Simulation summary

* MgGaBi in F-43m: WC cell volume per atom 26.9 Å³/atom
* CaRh2O6 in P-31m: DFT-PBEsol cell volume per atom 12.4 Å³/atom
* YAg in Pm-3m: DFT-PBEsol cell volume per atom 23.0 Å³/atom; vs experiment: volume 23.70 Å³/atom (diffraction)
* Ti6O in P-31m, +2.4% uniaxial strain along [0001]: GFN1-xTB (tight binding) cell volume per atom 15.9 Å³/atom; vs experiment: unstrained Ti6O (P-31m): volume 15.43 Å³/atom (diffraction)
* Li2TlAlSe2S2 in C2: r2SCAN+rVV10 cell volume per atom 22.8 Å³/atom
* Hf2SnS3Te3 in P3m1: r2SCAN+rVV10 cell volume per atom 26.8 Å³/atom
* ilmenite-type magnesium metasilicate: PET-OMat-S (machine-learned potential) cell volume per atom 9.1 Å³/atom; vs experiment: volume 8.75 Å³/atom (diffraction)
* PbMg₄SeTe₄ in I4/mmm, No. 139, at 4 GPa: DFT-r2SCAN cell volume per atom 25.2 Å³/atom
* CdTe (cadmium(II) telluride), +2% biaxial strain in the (111) plane: DFT-r2SCAN cell volume per atom 36.1 Å³/atom; vs experiment: unstrained CdTe (F-43m): volume 34.01 Å³/atom (diffraction)
* Y₃As₂Bi in P3̄m1, No. 164, +1.6% biaxial strain in the (0001) plane: r2SCAN+D3(BJ)-ATM cell volume per atom 27.0 Å³/atom
* LiAg₃TiSe₄ in P4̄3m, No. 215: DFT-r2SCAN cell volume per atom 25.6 Å³/atom
* Be₄Se₃O in P4̄3m, No. 215: DFT-r2SCAN cell volume per atom 14.1 Å³/atom